Computed values

| crystal | symmetry | system | method | remark | result | experiment |
|---|---|---|---|---|---|---|
| BAlSb2 | P3m1 | - | TPSS | doubtful: it includes the strain energy of another functional's geometry | E$_{form}$ 0.34 eV per atom | - |
| Co$_{3}$Ni$_{3}$N$_{2}$ | P312 | SL with (m, n) = (2, 2) | DFT (PBEsol) | - | density of electronic states g(E) within roughly 0.4 eV on either side of the Fermi level 0.986 states/eV per atom; spin polarization near E$_{F}$ -27.27 %; maximum local spin moment 0.767 Bohr magnetons | - |
| TaMo | P4/mmm | SL with (m, n) = (3, 3) | DFT (PBEsol) | - | density of electronic states g(E) within roughly 0.4 eV on either side of the Fermi level 0.652 states/eV per atom; direction-averaged Drude plasma frequency 6.878 eV; in-plane Drude plasma frequency 7.351 eV; c-axis unscreened plasma energy 5.817 eV; directionally averaged resistivity–mean free path product 7.765 10⁻¹⁶ Ω m²; resistivity–mean free path product in the basal plane 6.803 10⁻¹⁶ Ω m² | - |
| CuGaO$_{2}$ | P3m1 | - | DFT-LDA | - | V/N 11.5 Å3/atom | CuGaO2 (R-3m): volume = 11.32 Å³/atom (diffraction) |
| BaSrZrTiO$_{6}$ | Pm | SL with (m, n) = (1, 1) | r2SCAN meta-GGA | doubtful | hole conductivity effective mass (directional harmonic mean) 1.363 m₀ | - |
| TiVGe2 | Immm | - | PET-OMat-S (machine-learned potential) | - | θ$_{D}$^el 333.0 K | - |
| MoSe$_{2}$ | - | 2D sheet, bilayer, 180° twist, Se on top of Se | PBE+D3(BJ) | - | electron affinity 3.87 eV | - |
| GaSe | - | 2D sheet | rev-vdW-DF2 | - | electron affinity 4.16 eV | - |
| ordered BaTe$_{0.5}$Se$_{0.5}$ | P4/nmm | SL with (m, n) = (2, 2) | DFT-LDA | doubtful | CBM effective mass 0.36 m₀ | - |
| Mn$_{6}$Zn$_{2}$CN | P4/mmm | - | DFT (PBE) | - | density of electronic states g(E) within roughly 0.4 eV on either side of the Fermi level 0.949 states/eV per atom; spin polarization near E$_{F}$ -23.09 %; maximum local spin moment 1.849 Bohr magnetons | - |
| Co$_{2}$Pt$_{2}$CuNi | Pmm2 | SL with (m, n) = (1, 1) | DFT (PBEsol) | - | E$_{form}$ -0.05 eV per atom | - |
| As$_{2}$SSeI$_{2}$ | Pmn2$_{1}$ | - | PBE+D3(BJ) | - | E$_{form}$ -0.34 eV per atom | - |